compound, space group, system, method, ΔHf [eV atom⁻¹], lab value
BaPoO3, P21/m, -, DFT-r2SCAN, -1.9, -
uranium oxytelluride, P4/nmm, -, DFT-HSE06, -2.6, -
MgZrIr2Sb2, P-4m2, -, DFT-r2SCAN, -0.7, -
In2ThI6, P21/c, -, r2SCAN+rVV10, -1.0, -
ThAuAs, P4/nmm, -, r2SCAN+rVV10, -1.0, -
LaNiZn, P-62m, -, DFT-r2SCAN, -0.4, -
Zr5C4N, R-3m, -, DFT-r2SCAN, -1.2, -
La2CuGaSi, Imm2, -, DFT-r2SCAN, -0.5, -
ScTe3, P21/m, -, rev-vdW-DF2, -0.7, -
ZrIrGe, Pnma, ISPIN = 1, DFT-r2SCAN, -0.9, -
ordered Hg0.5Zn0.5, R-3m, -, r2SCAN+rVV10, 0.1, -
Sr4Zn2SiSb3, Cm, -, DFT-PBEsol, -0.7, -
ordered Ca13Te0.5S13.5, I4/mmm, -, DFT-r2SCAN, -2.3, -
DyPaO4, P4/mmm, -, DFT-r2SCAN, -4.0, -
BeB2O4, R-3, -, DFT-r2SCAN, -2.7, -
K2PO4, C2/m, -, DFT-r2SCAN, -2.2, -
Tl8Si3Te3S7, P1, -, r2SCAN+rVV10, -0.5, -
Li2BaTh3Ge4, R-3m, -, DFT-r2SCAN, -0.7, -
ErOsSi, P-62m, -, DFT-r2SCAN, -0.7, -
ScOI, P4/nmm, -, r2SCAN+D4, -2.8, -
TlLaOF2, P4/nmm, -, vdW-DF-cx, -3.0, -
LiPb2Se6, I4/mcm, -, r2SCAN+rVV10, -0.5, -
Nb4Ni7Al4, P-43m, -, DFT-r2SCAN, -0.4, -
K4Ca(CN2)3, Im-3m, -, DFT-HSE06, -0.6, -
LuPt2Si2, I4/mmm, -, DFT-r2SCAN, -1.0, -
HoSF, P4/nmm, -, DFT-r2SCAN, -3.4, -
MgCuGa, Cmcm, -, DFT-r2SCAN, -0.2, -
LiCl·H2O, Imma, -, DFT-r2SCAN, -1.5, "LiH2ClO (Cmcm): formation enthalpy -712.5 kJ/mol, or -1.477 eV/atom (powder, 298.15 K, National Bureau of Standards evaluation of thermochemical measurements)"
Ca2Y3Au4, I4/mmm, -, r2SCAN+rVV10, -0.8, -
half-Heusler TiNiSb, -, -, DFT-r2SCAN, -0.6, -
NbVO5, Pnma, -, r2SCAN+rVV10, -2.7, -
Li3Ba3Zn2P2, R3m, -, DFT-r2SCAN, -0.7, -